DFT results

- tetragonal SiS$_{2}$: HSE06+D3 volume 20.8 Å³/atom; vs observed: volume = 21.34 Å³/atom (diffraction)
- rhombohedral LaYO$_{3}$ [R$\bar{3}$, rhombohedral]: DFT-r2SCAN formation energy -3.72 eV/atom